Task: estimate the PBE result for zeta′-Au5Sn.
Answer: density 16.14 g/cc, ΔE vs. competing phases 16 meV per atom, E_coh 3.11 eV per atom and electronic DOS g(E_F) 0.30 per eV per atom
In experiments on it, the density is 17.08 g/cm³ (ζ', hcp).

Task: estimate the r2SCAN result for GaRhCl6 (R-3) (non-spin-polarized).
Answer: E_f -0.94 eV per atom

Task: estimate the PBE result for L12 Pt3Zn.
Answer: net spin moment 0.00 Bohr magnetons per atom

Q: What does BEEF-vdW give for RbScO2 (R-3m)?
A: The density is 4.43 g/cc.

Q: What does r2SCAN give for NiBe3Al2 (R-3m)?
A: The volume is 10.4 A^3/atom.

Q: What does r2SCAN give for Ba2YBiO6 (R-3)?
A: The calculated bandgap energy is 2.75 eV.

Q: What does r2SCAN give for LiGdCu2P2 (P-3m1) (remark: the magnetic order is undecided)?
A: The largest atomic magnetic moment is 7.01 μB, the saturation magnetisation μ_0M_s is 0.90 T, the modulus of the electron spin polarization P(E_F) is 61 % and the energy advantage of parallel spin alignment over the best alternative arrangement is 2 meV per magnetic atom.

Q: What does r2SCAN+rVV10 give for BaP (Fm-3m)?
A: The net spin moment is 0.49 Bohr magnetons per atom.

Task: estimate the PBE result for a SrAu2(010) slab (Imma).
Answer: E_vac − E_F 2.32 eV

Q: What does r2SCAN give for LaMgSi (Pnma)?
A: The density is 4.34 g/cc, the ΔE vs. competing phases is 32 meV per atom, the E_coh is 4.01 eV per atom and the electronic DOS g(E_F) is 0.47 per eV per atom.

Task: estimate the r2SCAN+rVV10 result for cubic PbF2.
Answer: volume 17.1 A^3/atom
Measurements on PbF2 (Fm-3m) find a volume of 17.46 Å³/atom (diffraction).

Task: estimate the r2SCAN result for a FeB-type LaCu(101) slab.
Answer: E_vac − E_F 2.36 eV

Q: What does r2SCAN give for TlTmS2 (R-3m)?
A: The volume is 25.4 A^3/atom.

Task: estimate the LDA result for TaC on 2.4 nm HfO2 and 0.7 nm SiO2, oxygen plane with 2 C and 1 N.
Answer: V_T 0.437 V, channel charge Q_ch/q 3.39 10¹²/cm², metal gate EWF 4.65 eV and work of separation 8.92 J/m^2

Q: What does r2SCAN+rVV10 give for Tl8Sm7InSe16 (R-3m)?
A: The E_f is -1.46 eV per atom.

Task: estimate the DFT code (rVV10) result for Mg-ZIF (2-Br, 4-F, 5-F).
Answer: RI 1.355, ε(0) 2.18 and density 1.50 g/cc